{"compound": "HfZrTi2O8", "space_group": "#6", "method": "DFT (PBEsol)", "reciprocal of the direction-averaged inverse hole effective mass [m_e]": 1.764}
{"compound": "germanium diselenide", "space_group": "#194", "method": "rev-vdW-DF2", "mass density [g/cm³]": 5.804, "nearest-neighbor distance averaged over all atoms [Å]": 2.709, "cell length a [Å]": 3.708, "unit-cell parameter c [Å]": 11.08, "shortest Ge nearest-neighbor distance [Å]": 2.709, "lab value": "GeSe2 (amorphous): density 4.16 g/cm³ (293 K)"}
{"compound": "LiBiO2", "space_group": "#166", "method": "SevenNet-l3i5+D3(BJ) (machine-learned potential)", "remark": "doubtful: the cell is unstable against strain in DFT", "bulk modulus B [GPa]": 82}
{"compound": "Hf3TiO8", "space_group": "#71", "method": "DFT (PBEsol)", "mean atomic volume [Å³ per atom]": 12}
{"compound": "Mn6AgZnN2", "space_group": "#123", "system": "uniaxial strain ε = +0.8% along [100]", "method": "DFT (PBEsol)", "calculated Eg [eV]": 0.0}
{"compound": "rhombohedral indium oxide", "system": "applied [1-100]–[0001] shear of +3%", "method": "DFT (PBEsol)", "remark": "without LO-TO splitting", "highest optical phonon frequency at Γ [1/cm]": 592, "lab value": "unstrained In2O3 (R-3c): highest zone-centre phonon 590.3 cm⁻¹ (powder, room-temperature Raman scattering)"}
{"compound": "Cs3Rb", "space_group": "#225", "system": "(111) in-plane biaxial strain of -1%", "method": "DFT (PBEsol)", "cell length a [Å]": 11.70, "mass density [g/cm³]": 2.010, "nearest-neighbor distance averaged over all atoms [Å]": 5.048, "minimum first-shell distance around Cs [Å]": 5.047, "maximum first-shell Cs–neighbour separation r_max [Å]": 5.115, "εzz (z normal to the (111) plane) [%]": 0.396}
{"compound": "Rb2SnPbI6", "space_group": "P4/mmm", "method": "PET-MAD-S 1.6 (machine-learned potential)", "isotropic shear modulus μ (Hill approximation) [GPa]": 6.96, "polycrystalline Young's modulus (Hill) [GPa]": 18.27, "single-crystal elastic constant C11 [GPa]": 25.34, "single-crystal elastic constant C12 [GPa]": 18.30, "single-crystal elastic constant C13 [GPa]": 5.32, "single-crystal elastic constant C33 [GPa]": 38.47}